Calculated properties

We ran r²SCAN on diamond cubic Si (Fd-3m) and found that its rate of change of band-gap energy with temperature at room temperature is -0.21 meV/K, its zero-point renormalisation (ZPR) of E_g is -53 meV, its vibrational correction to the energy gap at room temperature including zero-point motion is -90 meV, its change in band gap from 0 to 300 K is -37 meV and its ⟨ħω_ph⟩ is 42 meV.
When magnesium molybdenum nitride (Mg3MoN4) (No. 31) is calculated with r²SCAN, the dE_g/dT due to thermal expansion at room temperature is -0.04 meV/K, the implicit (lattice dilation) part of the zero-point bandgap correction is -21 meV and the band gap shift at room temperature due to zero-point and thermal lattice expansion is -26 meV.
When baddeleyite-type tantalum oxynitride is calculated with r²SCAN, the constant-volume temperature coefficient of the bandgap at room temperature is -0.24 meV/K, the band gap ZPR at fixed lattice parameters is -239 meV and the vibrational correction to the static bandgap at room temperature without lattice expansion is -274 meV.
When MgB4 (magnesium tetraboride) (No. 62) is calculated with r²SCAN, the constant-volume temperature coefficient of the bandgap at room temperature is -0.16 meV/K, the band gap ZPR at fixed lattice parameters is -88 meV and the vibrational correction to the static bandgap at room temperature without lattice expansion is -113 meV.
When SrS3 (P-421m) is calculated with r²SCAN, the rate of change of band-gap energy with temperature at room temperature is -0.85 meV/K, the zero-point renormalisation (ZPR) of E_g is -203 meV, the vibrational correction to the energy gap at room temperature including zero-point motion is -374 meV, the change in band gap from 0 to 300 K is -171 meV and the mean ε_∞ is 5.70.
We ran r²SCAN on Ag2SiS3 (No. 14) and found that its constant-volume temperature coefficient of the bandgap at room temperature is -0.51 meV/K, its band gap ZPR at fixed lattice parameters is -117 meV and its vibrational correction to the static bandgap at room temperature without lattice expansion is -228 meV.
We ran r²SCAN on strontium tin sulfide (Sr2SnS4) (No. 40) and found that its constant-volume temperature coefficient of the bandgap at room temperature is -1.27 meV/K, its band gap ZPR at fixed lattice parameters is -250 meV and its vibrational correction to the static bandgap at room temperature without lattice expansion is -510 meV.
When gallium aluminum arsenide (GaAl3As4) (No. 215) is calculated with r²SCAN, the rate of change of band-gap energy with temperature at room temperature is -0.36 meV/K, the zero-point renormalisation (ZPR) of E_g is -75 meV, the vibrational correction to the energy gap at room temperature including zero-point motion is -145 meV, the change in band gap from 0 to 300 K is -70 meV and the mean ε_∞ is 9.00.
When forsterite (magnesium orthosilicate) (No. 62) is calculated with r²SCAN, the dE_g/dT due to thermal expansion at room temperature is -0.24 meV/K, the implicit (lattice dilation) part of the zero-point bandgap correction is -86 meV and the band gap shift at room temperature due to zero-point and thermal lattice expansion is -125 meV.
We ran r²SCAN on HfAuIn intermetallic (No. 216) and found that its constant-volume temperature coefficient of the bandgap at room temperature is -0.19 meV/K, its band gap ZPR at fixed lattice parameters is -19 meV and its vibrational correction to the static bandgap at room temperature without lattice expansion is -63 meV.
When scandium aluminum nitride (ScAlN2) (No. 26) is calculated with r²SCAN, the constant-volume temperature coefficient of the bandgap at room temperature is -0.38 meV/K, the band gap ZPR at fixed lattice parameters is -318 meV and the vibrational correction to the static bandgap at room temperature without lattice expansion is -384 meV.
We ran r²SCAN on Sr2ScSbO6 (P21/c) and found that its dE_g/dT due to thermal expansion at room temperature is -0.29 meV/K, its implicit (lattice dilation) part of the zero-point bandgap correction is -70 meV and its band gap shift at room temperature due to zero-point and thermal lattice expansion is -126 meV.
We ran r²SCAN on strontium aluminum oxide (Sr3Al4O9) (No. 2) and found that its dE_g/dT due to thermal expansion at room temperature is -0.15 meV/K, its implicit (lattice dilation) part of the zero-point bandgap correction is -34 meV and its band gap shift at room temperature due to zero-point and thermal lattice expansion is -62 meV.
We ran r²SCAN on Mg3ZnO4 (Cm) and found that its dE_g/dT due to thermal expansion at room temperature is -0.07 meV/K, its implicit (lattice dilation) part of the zero-point bandgap correction is -34 meV and its band gap shift at room temperature due to zero-point and thermal lattice expansion is -43 meV.
We ran r²SCAN on half-Heusler SnPtTi (No. 216) and found that its constant-volume temperature coefficient of the bandgap at room temperature is -0.17 meV/K, its band gap ZPR at fixed lattice parameters is -29 meV and its vibrational correction to the static bandgap at room temperature without lattice expansion is -65 meV.
When gallium aluminum nitride (GaAl3N4) (No. 8) is calculated with r²SCAN, the constant-volume temperature coefficient of the bandgap at room temperature is -0.39 meV/K, the band gap ZPR at fixed lattice parameters is -326 meV and the vibrational correction to the static bandgap at room temperature without lattice expansion is -385 meV.
When CaGe2O5 (No. 55) is calculated with r²SCAN, the dE_g/dT due to thermal expansion at room temperature is -0.24 meV/K, the implicit (lattice dilation) part of the zero-point bandgap correction is -89 meV and the band gap shift at room temperature due to zero-point and thermal lattice expansion is -127 meV.
When trirutile-type magnesium tantalate is calculated with r²SCAN, the dE_g/dT due to thermal expansion at room temperature is -0.05 meV/K, the implicit (lattice dilation) part of the zero-point bandgap correction is -22 meV and the band gap shift at room temperature due to zero-point and thermal lattice expansion is -29 meV.
When Mg2BO3F (No. 62) is calculated with r²SCAN, the constant-volume temperature coefficient of the bandgap at room temperature is -0.94 meV/K, the band gap ZPR at fixed lattice parameters is -1049 meV and the vibrational correction to the static bandgap at room temperature without lattice expansion is -1193 meV.
We ran r²SCAN on magnesium cadmium sulfide (Mg2CdS3) (No. 43) and found that its rate of change of band-gap energy with temperature at room temperature is -0.84 meV/K, its zero-point renormalisation (ZPR) of E_g is -207 meV, its vibrational correction to the energy gap at room temperature including zero-point motion is -380 meV, its change in band gap from 0 to 300 K is -173 meV and its mean ε_∞ is 4.20.
We ran r²SCAN on wurtzite silicon carbide and found that its rate of change of band-gap energy with temperature at room temperature is -0.20 meV/K, its zero-point renormalisation (ZPR) of E_g is -190 meV, its vibrational correction to the energy gap at room temperature including zero-point motion is -219 meV, its change in band gap from 0 to 300 K is -29 meV and its mean ε_∞ is 6.60. As measured, it has an electronic permittivity of 6.84 (along c, long-wavelength limit of Cauchy fit to measured indices).
When MgSiO3 post-perovskite (Cmcm) is calculated with r²SCAN, the constant-volume temperature coefficient of the bandgap at room temperature is -0.67 meV/K, the band gap ZPR at fixed lattice parameters is -780 meV and the vibrational correction to the static bandgap at room temperature without lattice expansion is -871 meV.
When LiGe2N3 (No. 36) is calculated with r²SCAN, the dE_g/dT due to thermal expansion at room temperature is -0.13 meV/K, the implicit (lattice dilation) part of the zero-point bandgap correction is -65 meV and the band gap shift at room temperature due to zero-point and thermal lattice expansion is -82 meV.
When cubic ruthenium ditelluride is calculated with r²SCAN, the dE_g/dT due to thermal expansion at room temperature is 0.04 meV/K, the implicit (lattice dilation) part of the zero-point bandgap correction is 6 meV and the band gap shift at room temperature due to zero-point and thermal lattice expansion is 15 meV.